Experimentally, PbBi2O6 (P-31m) has an optical gap of 1.92 eV (PbSb2O6 type, diffuse reflectance). Calculations on trigonal PbBi2O6 (P-31m) with G₀W₀@r²SCAN yield a calculated QP gap at the G0W0 level of 1.52 eV.
As measured, SnS2 (P-3m1) has a band gap of 2.2 eV (2H, indirect). Calculations on 2H-SnS2 (P-3m1) with G₀W₀@r²SCAN yield a calculated QP gap at the G0W0 level of 2.59 eV.
With G₀W₀@r²SCAN, we obtain for gamma-SnF2 (against: Si) a calculated QP gap at the G0W0 level of 5.61 eV.
Calculations on monoclinic MgSiI4 (P2/c) with G₀W₀@r²SCAN yield a calculated QP gap at the G0W0 level of 3.32 eV.
In the lab, SiO2 (P42/mnm) shows an optical gap of 8.75 eV (single crystal, 290 K, optical absorption threshold). With G₀W₀@r²SCAN, we obtain for stishovite (SiO2) (P42/mnm) a calculated QP gap at the G0W0 level of 9.22 eV.
Calculations on tetragonal LiTe2O4Cl (P4/mmm) with G₀W₀@r²SCAN yield a calculated QP gap at the G0W0 level of 1.61 eV.
Calculations on monoclinic VO2(NO3) (P2_1/m) with G₀W₀@r²SCAN yield a calculated QP gap at the G0W0 level of 3.66 eV.
With G₀W₀@r²SCAN, we obtain for trigonal BeTiN2 (P-3m1) a calculated QP gap at the G0W0 level of 3.63 eV.